| Formula | Symmetry | Method | Bulk modulus [GPa] | lab value |
|---|---|---|---|---|
| CuMg₂InS₄ | I-42m, No. 121 | r2SCAN+rVV10 | 68 | - |
| Ca₅Al₂Bi₆ | Pbam, No. 55 | r2SCAN+rVV10 | 38 | - |
| Cd₅Te₄S | R3m, No. 160 | r2SCAN+rVV10 | 45 | - |
| Cu₂MgO₃ | Pmmn, No. 59 | r2SCAN+U | 112 | - |
| Hf6In2N | P-3m1 | DFT-r2SCAN | 128 | - |
| PrBi₇Zr₆O₂₄ | P1, No. 1 | DFT-r2SCAN | 76 | - |
| stannite Ag₂ZnGeS₄ | - | r2SCAN+rVV10 | 70 | - |
| fluorite-type CuAl2 | Fm-3m | DFT-PBEsol | 106 | CuAl2 (I4/mcm): bulk modulus = 117 GPa (powder, equation of state fit) |
| Sr2SnBi2 | Immm | DFT-r2SCAN | 38 | - |
| RaMo(PO₄)₂ | P-1, No. 2 | r2SCAN+U | 64 | - |
| Y₃Ni₁₃B₂ | P6/mmm, No. 191 | DFT-r2SCAN | 170 | - |
| Cu₃TaTe₄ | I-42m, No. 121 | r2SCAN+rVV10 | 61 | - |
| Ta₃MnFe₈ | P3m1, No. 156 | DFT-r2SCAN | 180 | - |
| ZrNbC₂ | R-3m, No. 166 | DFT-r2SCAN | 271 | - |
| YHf₅N₆ | C2/m, No. 12 | DFT-r2SCAN | 261 | - |
| YReB₄ | Pbam, No. 55 | r2SCAN+rVV10 | 242 | - |
| FeB2 | Pnma | DFT-r2SCAN | 327 | - |
| La2GaP | Cmcm | DFT-r2SCAN | 62 | - |
| Zr₃NiO | Cmcm, No. 63 | r2SCAN+rVV10 | 166 | - |
| cubic CaSiO₃ perovskite | - | DFT-r2SCAN | 244 | bulk modulus = 246 GPa (perovskite, from high-pressure compression data, K0' = 4, not quenchable) |
| Hg₄CdSe₅ | I-4m2, No. 119 | DFT-PBEsol | 51 | - |
| TiNb2C3 | P-3m1 | DFT-r2SCAN | 295 | - |
| Co₄Pd₅ | I4/mmm, No. 139 | DFT-r2SCAN | 190 | - |
| Cs₂BaNb₂O₇ | Fmm2, No. 42 | DFT-r2SCAN | 49 | - |